Calculated properties

compound	symmetry	case	method	remark	result	lab value
monoclinic InMgZn	C2/m, #12	-	DFT-PBEsol	-	density 5.555 g/cm³; mean distance to the nearest neighbour 2.666 Å; lattice constant a 9.771 Å; lattice constant b 4.235 Å; lattice constant c 6.945 Å; β of the conventional cell 121.7 °	-
triclinic ClCsI5Nb	P1, #1	-	DFT-PBEsol	-	density 4.797 g/cm³; mean distance to the nearest neighbour 2.770 Å; lattice constant a 6.881 Å; lattice constant b 6.917 Å; lattice constant c 6.927 Å; mean distance from the Cs site to its 11 nearest neighbours 3.971 Å	-
cubic Hf3Pb	Pm-3m, #221	-	DFT (r2SCAN)	-	density 14.00 g/cm³; mean distance to the nearest neighbour 3.146 Å; lattice constant a 4.449 Å; mean distance from the Hf site to its 12 nearest neighbours 3.146 Å	-
rhombohedral CuGeNS	R3m, #160	-	DFT (r2SCAN)	-	density 3.739 g/cm³; lattice constant a 3.839 Å	-
orthorhombic Ni4Si3Sn	Cmm2, #35	-	DFT-PBEsol	-	density 7.210 g/cm³; mean distance to the nearest neighbour 2.357 Å; lattice constant a 6.168 Å; lattice constant b 6.726 Å; lattice constant c 4.860 Å; mean distance from the Sn site to its 10 nearest neighbours 2.592 Å	-
SrPb3V2O8	Amm2	-	DFT (r2SCAN)	-	density 8.286 g/cm³; mean distance to the nearest neighbour 2.114 Å; lattice constant a 5.377 Å; lattice constant b 5.377 Å; lattice constant c 13.02 Å; mean distance from the Pb site to its 9 nearest neighbours 2.697 Å	-
YScAlN3	Imm2	-	DFT-PBEsol	-	density 4.911 g/cm³; mean distance to the nearest neighbour 2.152 Å; lattice constant a 3.141 Å; lattice constant b 4.627 Å; lattice constant c 9.440 Å; mean distance from the Al site to its 6 nearest neighbours 2.188 Å	-
AuGaS2	I-42d	-	DFT-PBEsol	-	density 6.625 g/cm³; lattice constant a 5.580 Å; mean distance from the Au site to its 4 nearest neighbours 2.467 Å	-
tetragonal CoMoTiZr	P4mm, #99	-	DFT-PBEsol	-	density 7.923 g/cm³; mean distance to the nearest neighbour 2.675 Å; lattice constant a 3.142 Å; lattice constant c 6.243 Å; mean distance from the Zr site to its 14 nearest neighbours 2.925 Å	-
tetragonal BiCu2ScSe4	I-42m, #121	-	hybrid DFT (HSE06)	-	density 5.490 g/cm³; mean distance to the nearest neighbour 2.532 Å; lattice constant a 6.020 Å; lattice constant c 11.63 Å; mean distance from the Sc site to its 4 nearest neighbours 2.574 Å	-
CoCuAl2	Cmme	-	DFT (r2SCAN)	-	density 6.033 g/cm³; mean distance to the nearest neighbour 2.480 Å; lattice constant a 4.970 Å; lattice constant b 7.830 Å; lattice constant c 4.991 Å; mean distance from the Co site to its 14 nearest neighbours 2.677 Å	-
trigonal Cr3Mo4Nb2	P-3m1, #164	-	DFT (r2SCAN)	-	density 9.092 g/cm³; mean distance to the nearest neighbour 2.635 Å; lattice constant a 4.363 Å; lattice constant c 8.041 Å; mean distance from the Cr site to its first shell of neighbours 2.801 Å	-
orthorhombic AuCe4Pt3	Pmm2, #25	-	DFT-PBEsol	-	density 12.13 g/cm³; mean distance to the nearest neighbour 2.923 Å; lattice constant a 3.790 Å; lattice constant b 4.437 Å; lattice constant c 10.93 Å; mean distance from the Ce site to its 7 nearest neighbours 3.012 Å	-
cubic GaNiPtRu	F-43m, #216	-	DFT-PBEsol	-	density 13.16 g/cm³; mean distance to the nearest neighbour 2.591 Å; lattice constant a 5.983 Å; mean distance from the Ga site to its 8 nearest neighbours 2.591 Å	-
tetragonal BaCs2IrO4	I-4m2, #119	-	hybrid DFT (HSE06)	not the ground state	density 6.557 g/cm³; mean distance to the nearest neighbour 2.307 Å; lattice constant a 6.699 Å; lattice constant c 7.440 Å; mean distance from the Cs site to its first shell of neighbours 2.975 Å	-
2H-S2Ta	P63/mmc, #194	-	r2SCAN+D3(BJ)	doubtful: a label or description may not fit the structure that was computed	density 6.935 g/cm³; lattice constant c 12.28 Å	density = 6.86 g/cm³ (hexagonal), a = 3.315, c = 12.06 Å (powder XRD)
trigonal Al6Hf10N	P-31m, #162	-	DFT (r2SCAN)	-	density 10.26 g/cm³; mean distance to the nearest neighbour 2.603 Å; lattice constant a 8.050 Å; lattice constant c 5.654 Å; mean distance from the Al site to its 12 nearest neighbours 3.018 Å	-
cubic AlMn6Ni	Pm-3, #200	-	DFT (r2SCAN)	-	density 5.961 g/cm³; mean distance to the nearest neighbour 2.484 Å; lattice constant a 4.873 Å; mean distance from the Mn site to its 14 nearest neighbours 2.831 Å	-
Cu2InBSe4	Aem2	-	DFT (r2SCAN)	-	density 5.710 g/cm³; mean distance to the nearest neighbour 2.223 Å; lattice constant a 7.832 Å; lattice constant b 7.823 Å; lattice constant c 10.80 Å	-
tetragonal Mn3Mo5	P4/mmm, #123	-	DFT (r2SCAN)	doubtful	density 8.999 g/cm³; mean distance to the nearest neighbour 2.652 Å; lattice constant a 3.127 Å; lattice constant c 12.16 Å; mean distance from the Mo site to its first shell of neighbours 2.838 Å	-
Ge5SiC4	Imm2	at 9 GPa	DFT (r2SCAN)	-	density 5.623 g/cm³; mean distance to the nearest neighbour 1.942 Å; shortest distance from Ge to its first shell of neighbours 1.888 Å; longest distance from Ge to its first shell of neighbours 2.895 Å; change in volume -6.402 %	-
tetragonal AgAsCu2Se4	P-42m, #111	-	DFT-PBEsol	-	density 6.538 g/cm³; mean distance to the nearest neighbour 2.485 Å; lattice constant a 5.296 Å; lattice constant c 5.668 Å; mean distance from the As site to its 4 nearest neighbours 2.648 Å	-
orthorhombic Al2GaPd3Zr3	Amm2, #38	Amm2 order with 50% unlike pairs	DFT (r2SCAN)	-	density 7.510 g/cm³; mean distance to the nearest neighbour 2.676 Å; lattice constant a 7.069 Å; lattice constant b 12.48 Å; lattice constant c 7.182 Å	-
orthorhombic Ag2Cu3Zn	Cmmm, #65	-	DFT (r2SCAN)	-	density 9.436 g/cm³; mean distance to the nearest neighbour 2.616 Å; lattice constant a 3.902 Å; lattice constant b 11.61 Å; lattice constant c 7.330 Å; mean distance from the Cu site to its 12 nearest neighbours 2.697 Å	-
Ba6Bi3S2	I4/mmm	-	DFT (r2SCAN)	-	density 5.130 g/cm³; mean distance to the nearest neighbour 3.155 Å; lattice constant a 5.957 Å; lattice constant c 27.64 Å; mean distance from the S site to its 5 nearest neighbours 3.001 Å	-
tetragonal Co4FeW3	I4/mmm, #139	-	DFT-PBEsol	-	density 14.46 g/cm³; mean distance to the nearest neighbour 2.540 Å; lattice constant a 3.676 Å; lattice constant c 14.32 Å; mean distance from the W site to its 12 nearest neighbours 2.587 Å	-
rhombohedral GaMg2O8Ti3	R-3m, #166	-	DFT (r2SCAN)	-	density 4.262 g/cm³; mean distance to the nearest neighbour 1.986 Å; lattice constant a 5.925 Å; lattice constant c 14.99 Å; mean distance from the Ti site to its 6 nearest neighbours 2.056 Å	-
Ta3Ti3In2	I4mm	-	DFT (r2SCAN)	-	density 10.33 g/cm³; mean distance to the nearest neighbour 2.832 Å; lattice constant a 4.778 Å; lattice constant c 12.90 Å; mean distance from the Ti site to its 9 nearest neighbours 2.892 Å	-
cubic Co7Mn	Fm-3m, #225	+0.5% biaxial strain in the (110) plane	DFT-PBEsol	-	density 9.165 g/cm³; mean distance to the nearest neighbour 2.453 Å; shortest distance from Mn to its first shell of neighbours 2.453 Å; longest distance from Mn to its first shell of neighbours 2.471 Å; strain normal to the (110) plane -0.245 %	-
Co5AgCu	I4mm	-	DFT-PBEsol	-	density 9.612 g/cm³; mean distance to the nearest neighbour 2.445 Å; lattice constant a 2.543 Å; lattice constant c 24.91 Å; mean distance from the Ag site to its 12 nearest neighbours 2.671 Å	-
rhombohedral BBe2F2KO3	R32, #155	started as R32	DFT (r2SCAN)	-	density 2.448 g/cm³; mean distance to the nearest neighbour 1.591 Å; lattice constant a 4.431 Å; lattice constant c 18.43 Å; shortest distance from Be to another atom 1.523 Å	density = 2.4 g/cm³ (single crystal), a = 4.427, c = 18.744 Å
trigonal CoNiSb4V2	P312, #149	-	DFT (r2SCAN)	-	density 7.540 g/cm³; mean distance to the nearest neighbour 2.647 Å; lattice constant a 6.870 Å; lattice constant c 11.42 Å	-